Q: What does DFT-r2SCAN give for GeLi$_{2}$O$_{6}$Te (R3)?
A: The density is 5.50 g/cm³ and the cohesive energy is 4.32 eV/atom.

Task: estimate the DFT-PBE result for NaLa(CO3)2 (Pmc21).
Answer: energy above competing phases -94 meV/atom

Task: estimate the DFT-PBE result for AuCs$_{4}$InSn$_{3}$ (Cc).
Answer: net moment 0.0 μB per atom

Task: estimate the DFT-r2SCAN result for SrOsNbO6 (P312).
Answer: calculated band gap 1.5 eV

Task: estimate the r2SCAN linear response, mean field result for Ni2MnSe3 (P-6m2).
Answer: mean-field Néel temperature by linear response 727 K

Q: What does rev-vdW-DF2 give for BaMg$_{2}$P$_{2}$ (P$\bar{3}$m1)?
A: The energy of formation is -1.0 eV per atom.

Q: What does DFT-r2SCAN give for Ge$_{2}$Hf$_{3}$Rh$_{3}$Sb (P$\bar{6}$2m)?
A: The density is 11.91 g/cm³, the cohesive energy is 5.94 eV/atom and the states at Fermi level is 0.525 per eV per atom.

Q: What does r2SCAN+U give for Cr$_{2}$O$_{4}$Si (C2/c)?
A: The volume is 11 Å³ per atom.
When Cr2O4Si (Fddd) is measured, the volume is 10.89 Å³/atom (diffraction).

Q: What does DFT-r2SCAN give for IrSbSe (Pca21)?
A: The density is 10.80 g/cm³, the energy above competing phases is -122 meV/atom and the cohesive energy is 4.61 eV/atom.
Experiment gives IrSbSe (pyrite type, P213) a density of 11.04 g/cm³ (298 K, ordered, X-ray density).

Task: estimate the DFT-r2SCAN result for orthorhombic perovskite KNbO$_{3}$.
Answer: net moment 0.0 μB per atom

Task: estimate the r2SCAN+U result for K$_{2}$NiO$_{3}$ (Cmcm).
Answer: density 3.16 g/cm³ and energy above competing phases 53 meV/atom

Q: What does DFT-r2SCAN give for AlB2-type B$_{2}$Ca?
A: The energy of formation is -0.2 eV per atom.

Q: What does DFT-PBE give for AgAuF$_{6}$ (P4$_{2}$/mcm)?
A: The net moment is 0.0 μB per atom.

Task: estimate the DFT-r2SCAN result for FeGaGe$_{2}$Mn (P3m1).
Answer: energy of formation 0.0 eV per atom

Task: estimate the DFT-r2SCAN result for AgBa2InTe4 (I-42m).
Answer: net moment 0.0 μB per atom

Task: estimate the DFT-r2SCAN result for MgS$_{2}$Zr (P6$_{3}$/mmc) (ISPIN = 1).
Answer: volume 18 Å³ per atom

Task: estimate the r2SCAN+rVV10 result for O$_{2}$Po (Fm$\bar{3}$m).
Answer: density 9.95 g/cm³ and cohesive energy 3.82 eV/atom
Experimentally, it has a density of 8.9 g/cm³ (cubic, 298 K).

Q: What does DFT-r2SCAN give for Sn (Pmma)?
A: The net moment is 0.0 μB per atom.

Task: estimate the DFT-r2SCAN result for LiNi$_{2}$O$_{8}$P$_{2}$ (Amm2).
Answer: volume 10 Å³ per atom

Q: What does DFT-r2SCAN give for Be$_{2}$Ta (P6$_{3}$/mmc)?
A: The volume is 11 Å³ per atom.

Q: What does r2SCAN+U+rVV10 give for tetragonal perovskite BiCoO$_{3}$?
A: The energy of formation is -1.3 eV per atom.

Task: estimate the r2SCAN+rVV10 result for Ca$_{2}$NaP (P6$_{3}$/mmc).
Answer: density 1.89 g/cm³ and cohesive energy 2.77 eV/atom

Q: What does DFT-PBEsol give for BrCdCl$_{2}$Rb (P4/mbm)?
A: The density is 4.09 g/cm³.

Task: estimate the DFT-PBEsol result for Cl$_{2}$O$_{2}$W (Fmm2).
Answer: density 4.37 g/cm³
When Cl2O2W (phase not stated) is measured, the density is 4.67 g/cm³.